Computed values

crystal; case; method; largest spin moment on one atom [μB]; energy relative to the unstrained cell [meV/atom]; mean in-plane stress, positive in tension [GPa]; experiment
CdCr₂S₄ thiospinel; (001) in-plane biaxial strain of +1.5%; DFT (PBE); 2.727; 2.619; 1.421; unstrained CdCr2S4 (normal cubic spinel, Fd-3m): ordered moment = 3 μB (single crystal, for Cr, 2 K, SQUID magnetometry)